First-principles data

Within r2SCAN+U, Mg3FeO4 (Pm-3m) is found to have an incompressibility of 170 GPa. Experiment gives Mg3FeO4 (alloy, Fm-3m) a bulk modulus of 162 GPa (X-ray diffraction in a diamond anvil cell at 300 K).